Calculated properties

Q: What does r²SCAN give for Ho2CN2O2 (P-3m1) (at 10 GPa)?
A: The highest spin magnetic moment among all atomic sites is 3.901 μ_B.

Task: estimate the DFT-LDA result for GdInS2 (R-3m).
Answer: highest spin magnetic moment among all atomic sites 6.904 μ_B

Q: What does r²SCAN give for Cs2MnF2Br4 (I4/mmm)?
A: The highest spin magnetic moment among all atomic sites is 3.025 μ_B.

Experiment gives CsNiF3 (P63/mmc) an ordered moment of 2.26 μB (for Ni, neutron diffraction).
Q: What does MGGAC give for hexagonal CsNiF3 (P63/mmc) (spins ferromagnetic)?
A: The highest spin magnetic moment among all atomic sites is 1.762 μ_B.

Task: estimate the HSE result for GdCuF6 (R-3m).
Answer: highest spin magnetic moment among all atomic sites 6.851 μ_B

Q: What does PBEsol+U give for Rb3NiO2 (P42/mnm) (spins ferromagnetic)?
A: The highest spin magnetic moment among all atomic sites is 0.996 μ_B.

Experimentally, unstrained KNiF3 (perovskite, Pm-3m) has an ordered moment of 1.9 μB (for Ni, neutron diffraction).
Q: What does WC give for cubic perovskite KNiF3 (-1.5% biaxial strain in the (001) plane)?
A: The highest spin magnetic moment among all atomic sites is 1.537 μ_B.

Task: estimate the DFT-LDA result for Mn2GeI6 (P-31m).
Answer: highest spin magnetic moment among all atomic sites 4.150 μ_B, spin-orbit-induced magnetic anisotropy energy (positive for an easy axis) 0.005 meV/atom, uniaxial magnetocrystalline anisotropy constant K_u (positive for easy axis) 0.027 MJ/m³ and μ_orb of the most magnetic element 0.043 μ_B